Calculated properties

Within optB88-vdW, RhTa [P4/mmm, tetragonal] is found to have a D(E) averaged from about 0.2 eV below to about 0.2 eV above E<sub>F</sub> of 0.727 states/eV per atom and an average band velocity magnitude at E<sub>F</sub> of 6.514 10⁵ m/s.
Within DFT (LDA), BiTaSe4 [C2/m] is found to have a D(E) averaged from about 0.2 eV below to about 0.2 eV above E<sub>F</sub> of 0.204 states/eV per atom.
Within DFT (r2SCAN), Bi<sub>3</sub>Cd<sub>4</sub>SbO<sub>14</sub> [C2/m, monoclinic] is found to have a volume per atom of 14 Å^3/atom.
Cu2C3S3 [P-1] was studied in DFT (r2SCAN), where its a-axis lattice constant equals 3.876 angstrom, its unit-cell parameter b equals 8.234 angstrom, its lattice parameter c equals 8.316 angstrom, its mass per unit volume equals 3.658 g/cm³, its nearest-neighbor distance averaged over all atoms equals 1.742 angstrom and its shortest center-to-vertex distance in the S coordination polyhedron equals 1.744 angstrom.
Within hybrid DFT (HSE06), AuBSe<sub>2</sub> [I-42d, tetragonal] is found to have a calculated smallest direct gap of 1.659 eV.
Within DFT-PBEsol, Au<sub>2</sub>Hf [I4/mmm, tetragonal] is found to have a D(E) averaged from about 0.2 eV below to about 0.2 eV above E<sub>F</sub> of 0.485 states/eV per atom and an average band velocity magnitude at E<sub>F</sub> of 3.008 10⁵ m/s.
Within CHGNet 0.3.0+D3(BJ) (machine-learned potential), SnTi<sub>2</sub>Hf<sub>2</sub>S<sub>10</sub> [C2/m, monoclinic] (at 2 GPa) is found to have a volume per atom of 19 Å^3/atom.
Within DFT (LDA), Ir<sub>5</sub>Sc<sub>4</sub>Y [P4/mmm, tetragonal] is found to have a calculated E<sub>gap</sub> of 0.0 eV.
AlAgMg<sub>2</sub>Te<sub>4</sub> [I-42m, tetragonal] (-0.5% biaxial strain in the (100) plane) was studied in r²SCAN+rVV10, where its calculated smallest direct gap equals 2.302 eV.
Mg<sub>8</sub>Si<sub>3</sub>GeO<sub>16</sub> [Pm, monoclinic] was studied in DFT-PBEsol, where its median energy of optical transitions equals 11.52 eV.
ZnNb<sub>5</sub> [P4/mmm, tetragonal] was studied in MACE-MPA-0 (machine-learned potential) (remark: without LO-TO splitting), where its top zone-centre optical mode equals 192 cm^-1.
Within PET-OMAD-S (machine-learned potential), W<sub>4</sub>Se<sub>3</sub>Te<sub>5</sub> [Cm, monoclinic] (remark: doubtful: it includes the strain energy of another functional's geometry) is found to have a ΔH<sub>f</sub> of -0.2 eV per atom.
Within DFT (r2SCAN), BaSrAs2O6 [Cm] is found to have a CBM effective mass of 0.37 mₑ.
Within rVV10, rhombohedral boron nitride (at 4.5 GPa) is found to have a volume per atom of 8 Å^3/atom. Experiment gives BN (F-43m) at ambient pressure a volume of 5.91 Å³/atom (diffraction).
Ba<sub>2</sub>TlKBr<sub>6</sub> [R3, rhombohedral] was studied in DFT-PBEsol, where its ΔH<sub>f</sub> equals -1.9 eV per atom.
Fe2AlB2 [Cmmm] (spins up-up-down) was studied in DFT-PBEsol, where its D(E) averaged from about 0.4 eV below to about 0.4 eV above E<sub>F</sub> equals 0.627 states/eV per atom, its spin polarization near the Fermi level equals -4.18 % and its maximum local spin moment equals 1.056 Bohr magnetons. In the lab, Fe2AlB2 (Cmmm) shows an ordered moment of 1.3 μB (for Fe, 8 K, neutron powder diffraction).